Calculated properties

## Be9Zn3As4Te6 (C222)
HSE06 results
V/N: 19.9 Å³/atom

## CaCu<sub>2</sub>O<sub>4</sub> (P4/mnc)
r2SCAN results
V/N: 12.5 Å³/atom

## Y<sub>2</sub>HgTe<sub>4</sub> (Fd-3m)
r2SCAN+rVV10 results
V/N: 35.2 Å³/atom

## BaSrC<sub>3</sub> (P2<sub>1</sub>/m)
r2SCAN+rVV10 results
V/N: 18.6 Å³/atom

## Ca<sub>7</sub>PtGa<sub>16</sub>Se<sub>16</sub>S<sub>16</sub> (P2)
r2SCANh results
V/N: 23.9 Å³/atom

## Si16C15O (Pm)
r2SCANh results
V/N: 10.4 Å³/atom

## In<sub>3</sub>BO<sub>6</sub> (Pnma)
HSE06 results
V/N: 11.6 Å³/atom

## hcp Cd, nonmagnetic calculation
r2SCAN+rVV10 results
V/N: 21.4 Å³/atom
lab value: Cd (P63/mmc): volume = 21.59 Å³/atom (diffraction)